Simulation summary

- HfNbTi2O8 (Cm), +0.8% (100) biaxial strain: SevenNet-l3i5 (machine-learned potential) volume 13.5 Å³/atom
- SrPd5 (P6/mmm): LDA volume 17.6 Å³/atom [expt.: volume = 18.66 Å³/atom (diffraction)]
- Zn3SnTe4 (P4/mmm): r²SCAN volume 25.7 Å³/atom
- simple cubic arsenic: LDA volume 19.2 Å³/atom [expt.: As (R-3m): volume = 21.53 Å³/atom (diffraction)]
- InGa3Se3S (P3m1), +1.5% biaxial strain in the (0001) plane: PBE+D3(BJ) volume 25.3 Å³/atom
- 2H-SiC (P63mc), -1.5% uniaxial strain along [0001]: Tersoff (force field) volume 10.0 Å³/atom [expt.: unstrained SiC (P63mc): volume = 10.34 Å³/atom (diffraction)]
- TbCo4Ga (P6/mmm): PBE volume 14.2 Å³/atom
- ordered AlAs0.75Sb0.25 (Amm2): PBE+D3 volume 24.7 Å³/atom
- HfZr2Ti3N6 (C2/m), -1% biaxial strain in the (001) plane: PBEsol volume 10.5 Å³/atom
- D019 Ti3Sn: PBEsol volume 17.3 Å³/atom
- BaSrCuO3 (Imm2), +2% (001) biaxial strain: SevenNet-0+D3(BJ) (machine-learned potential) volume 16.3 Å³/atom
- AuInO2 (P4/mmm): LDA volume 13.9 Å³/atom
- ordered W0.25Mo0.75N (C2/m), uniaxial [010] strain of -3%: PET-OMat-S (machine-learned potential) volume 9.9 Å³/atom
- Hf3VC4 (Pm-3m): SevenNet-0 (machine-learned potential) volume 11.8 Å³/atom
- ordered NiSi0.25Ge0.75 (Pm), +1.6% (010) biaxial strain: PBE volume 13.5 Å³/atom
- ordered Ge0.75Si0.25 (P3m1): GFN1-xTB (tight binding) volume 23.7 Å³/atom
- ErHfC4 (Pmmm): PET-OMat-S (machine-learned potential) volume 10.3 Å³/atom
- C40 tantalum disilicide (P6_422), -0.75% (11-20) biaxial strain: MACE-MPA-0 (machine-learned potential) volume 14.3 Å³/atom [expt.: unstrained TaSi2 (P6422): volume = 14.47 Å³/atom (diffraction)]
- wurtzite ZnO (P63mc), -1% uniaxial strain along [1-100]: PW91 volume 12.1 Å³/atom [expt.: unstrained ZnO (P63mc): volume = 11.90 Å³/atom (293 K, diffraction)]
- RbYOTe (Pmm2), -0.75% (001) biaxial strain: PBEsol volume 32.5 Å³/atom
- zirconium(IV) selenide (Pca2_1), at p = 7.5 GPa: PET-OMAD-S (machine-learned potential) volume 20.6 Å³/atom
- nickel monoxide (P4_2/mnm): CHGNet 0.3.0 (machine-learned potential) (remark: doubtful: it relaxed to a cell whose proportions differ from the given one's by over 8%) volume 12.8 Å³/atom [expt.: NiO (Fm-3m): volume = 9.11 Å³/atom (diffraction)]
- Ga3NPAs (P3m1): PET-MAD-S 1.6 (machine-learned potential) volume 17.9 Å³/atom
- Y2ScGaAlN5 (Cm), uniaxial [100] strain of -1.5%: PET-OMAD-S (machine-learned potential) volume 11.6 Å³/atom
- InB4N5 (R3m): SevenNet-0 (machine-learned potential) (remark: doubtful: it relaxed to a cell whose proportions differ from the given one's by over 8%) volume 7.4 Å³/atom
- perovskite-type rubidium niobate (Amm2): PBE volume 14.5 Å³/atom [expt.: volume = 13.63 Å³/atom (300 K, diffraction)]
- ordered HfSn0.5Si0.5O4 (I-4m2), +1.5% (001) biaxial strain: LDA volume 11.8 Å³/atom
- Co6TiSiGe5 (P6mm), at 10 GPa: PET-OMat-S (machine-learned potential) volume 12.1 Å³/atom
- LaGdO2S (P3m1): PBE volume 18.6 Å³/atom
- TaSbO5 (Pm): PET-MAD-S 1.6 (machine-learned potential) volume 13.7 Å³/atom
- In2BSbAs2 (Imm2), -0.75% (001) biaxial strain: PBEsol volume 24.1 Å³/atom
- NiCu7 (C2/m): GFN1-xTB (tight binding) volume 13.7 Å³/atom